Within DFT (r2SCAN), Sr (Im-3m) is found to have a volume of 56 Å³/atom. When Sr (Fm-3m) is measured, the volume is 56.32 Å³/atom (diffraction).
Within MACE-MPA-0 (machine-learned potential), orthorhombic TiNbGe$_4$ (F222, no. 22) is found to have a formation energy of -0.4 eV per atom.
Within PET-OMat-S (machine-learned potential), a neutral B interstitial in Fe (I4/mmm) (32-atom cell, from the pure elements) (remark: doubtful) is found to have a formation energy of 0.8 eV.
orthorhombic In$_2$AlGa$_5$ (Fmmm, no. 69) was studied in PBE+D3, where its DOS within ~0.4 eV of E$_F$ equals 0.418 states/eV per atom.
Within DFT-PBEsol, wurtzite zinc oxide (P6$_3$mc, no. 186) is found to have a lattice parameter a of 3.238 Å and a c-axis length of 5.226 Å. In the lab, it shows a = 3.249, c = 5.207 Å (wurtzite, 300 K).
The (11-20) surface of In2Ga2AlP5 (R3m) (6.0 Å film) was studied in DFT-PBEsol, where its E$_{vac}$ − E$_{CBM}$ equals 4.9 eV.
Within PBE+D3(BJ), a substitutional Au impurity at the Cd site in tetragonal CdHgS$_2$ (P$\bar{4}$m2, no. 115) (1/8 substitution) (remark: doubtful: it includes the strain energy of another functional's geometry) is found to have a substitutional energy of 2.2 eV.
Within PW91, chalcopyrite copper gallium telluride is found to have a computed gap between the highest occupied and lowest unoccupied levels of 0.189 eV.
Within DFT (r2SCAN), orthorhombic TiPdSi$_2$ (Pmc2$_1$, no. 26) is found to have a volume of 15 Å³/atom.
Within MACE-MPA-0+D3(BJ) (machine-learned potential), a substitutional N impurity at the O site (4-fold site) in hexagonal lanthanum oxide (1/18 substitution) is found to have a substitutional energy of 4.7 eV.
The (100) surface of Al2Ga3P5 (I-4m2) (7.8 Å film) was studied in DFT-PBEsol (remark: doubtful: it includes the strain energy of another functional's geometry), where its surface energy equals 0.9 J/m².
Within DFT-PBEsol, a neutral Mo vacancy (site 2 of 2) in delta3-molybdenum mononitride (supercell of 32 atoms) is found to have an average nearest-neighbor outward relaxation at the defect site of -0.002 Å and a maximum host-atom displacement of 0.121 Å.
A (100) slab of Fe$_3$C (iron carbide) (around 8 angstroms thick, outermost iron swapped out for ruthenium) was studied in DFT-PBE, where its DOS within ~0.2 eV of E$_F$ equals 0.918 states/eV per atom, its spin polarisation near the Fermi level equals -13.77 % and its highest spin magnetic moment among all atomic sites equals 2.609 μ_B.
Within DFT (LDA), GaAlN2 (P3m1) is found to have a computed widest DOS gap near the Fermi level E$_F$ of 2.937 eV and a computed gap between the highest occupied and lowest unoccupied levels of 2.937 eV.
The (11-20) surface of RbScO2 (P63/mmc) (6.6 Å film) was studied in SevenNet-l3i5 (machine-learned potential), where its surface energy equals 0.5 J/m².
A neutral S vacancy (next to 1 Fe, 2 Ni and 1 Sb) in monoclinic FeNiSb$_2$S$_2$ (Pm, no. 6) (supercell size: 24 atoms, reference: pure elements) was studied in PET-OMat-S (machine-learned potential), where its formation energy equals 2.1 eV.